{"compound": "NaSbBr6", "space_group": "R-3", "system": "(0001) slab", "method": "r2SCAN+rVV10", "semilocal ionization energy [eV]": 7.47, "electron affinity Eea calculated with a semilocal XC functional [eV]": 6.22}
{"compound": "CaAl2O4", "space_group": "P21/m", "system": "compare: mixture", "method": "RPBE against the same mixture", "energy above the competing-phase mixture (RPBE) [meV atom⁻¹]": 49}
{"compound": "sulfur trioxide (SO3)", "space_group": "P21/c", "experiment": "density = 2.42 g/cm³ (asbestos-like form); SO3 (phase not stated): cohesive energy = 1480.8 kJ/mol (enthalpy of atomisation at 298.15 K)", "method": "r2SCAN+rVV10", "density [g/cm3]": 2.62, "energy relative to the most stable decomposition products [meV atom⁻¹]": -205, "cohesive energy [eV atom⁻¹]": 4.07}
{"compound": "CaNiF6", "space_group": "R-3", "method": "DFT-r2SCAN", "density [g/cm3]": 4.02, "cohesive energy [eV atom⁻¹]": 4.17}
{"compound": "hexagonal molybdenum ditelluride", "experiment": "volume = 24.96 Å³/atom (diffraction)", "method": "r2SCAN+D4", "atomic volume [Å^3/atom]": 28.4}
{"compound": "NiMnS2", "space_group": "R3m", "system": "start: HSE06", "method": "DFT (HSE06)", "HSE06 generalized Kohn–Sham gap underlying the G₀W₀ calculation [eV]": 1.86}
{"compound": "TiVB4", "space_group": "P6/mmm", "method": "DFT-r2SCAN", "density [g/cm3]": 4.84, "energy relative to the most stable decomposition products [meV atom⁻¹]": 4, "cohesive energy [eV atom⁻¹]": 6.63, "density of states at the Fermi level [per eV per atom]": 0.31}
{"compound": "calcium plumbate (Ca2PbO4)", "space_group": "Pbam", "method": "r2SCAN+rVV10", "heat of formation [eV atom⁻¹]": -2.43}
{"compound": "LiNdGeO4", "space_group": "Pbcn", "experiment": "volume = 11.72 Å³/atom (diffraction)", "method": "DFT-HSE06", "atomic volume [Å^3/atom]": 11.7}
{"compound": "Rb3LaBi2", "space_group": "Ibam", "method": "r2SCAN+rVV10", "net magnetization [Bohr magnetons per atom]": 0.00}
{"compound": "Ca3Mn3SnGe2", "space_group": "Cmme", "method": "r2SCAN+rVV10", "atomic volume [Å^3/atom]": 22.3}
{"compound": "Y2Hf2Zr3O13", "space_group": "P1", "method": "DFT-PBE", "atomic volume [Å^3/atom]": 12.2}
{"compound": "TcMnRh2", "space_group": "Pmma", "method": "DFT-PBEsol", "net magnetization [Bohr magnetons per atom]": 0.00}
{"compound": "NiMnI", "space_group": "P-3m1", "method": "r2SCAN+rVV10", "density [g/cm3]": 6.12, "cohesive energy [eV atom⁻¹]": 3.53, "density of states at the Fermi level [per eV per atom]": 0.328}
{"compound": "Li8Sb2O9", "space_group": "P-1", "method": "DFT-HSE06", "computed band-gap energy [eV]": 4.74}
{"compound": "KCuS", "space_group": "Pnma", "method": "DFT-PBEsol", "net magnetization [Bohr magnetons per atom]": 0.00}
{"compound": "cesium bismuthide (Cs3Bi)", "space_group": "Fm-3m", "method": "DFT-r2SCAN", "heat of formation [eV atom⁻¹]": -0.49}
{"compound": "manganese(III) arsenate (MnAsO4)", "space_group": "C2/c", "method": "r2SCAN+U", "density [g/cm3]": 4.80, "energy relative to the most stable decomposition products [meV atom⁻¹]": 66}
{"compound": "lead metagermanate (PbGeO3)", "space_group": "P-31c", "experiment": "PbGeO3 (phase not stated): density = 6.54 g/cm³ (single crystal)", "method": "r2SCAN+rVV10", "density [g/cm3]": 7.25, "energy relative to the most stable decomposition products [meV atom⁻¹]": -16, "cohesive energy [eV atom⁻¹]": 4.83}
{"compound": "Ti7Mo2Al3", "space_group": "I4/mmm", "method": "DFT-r2SCAN", "heat of formation [eV atom⁻¹]": -0.31}
{"compound": "LiMnP", "space_group": "Pnma", "method": "r2SCAN+rVV10", "atomic volume [Å^3/atom]": 14.1}
{"compound": "Cr2CoB2", "space_group": "Immm", "method": "DFT-r2SCAN", "density [g/cm3]": 6.96, "energy relative to the most stable decomposition products [meV atom⁻¹]": 71, "cohesive energy [eV atom⁻¹]": 5.08, "density of states at the Fermi level [per eV per atom]": 0.83}
{"compound": "K2MgHgCl6", "space_group": "Fm-3m", "method": "r2SCAN+rVV10", "atomic volume [Å^3/atom]": 26.4}
{"compound": "Ag3BS3", "space_group": "R3c", "method": "DFT-r2SCAN", "net magnetization [Bohr magnetons per atom]": 0.00}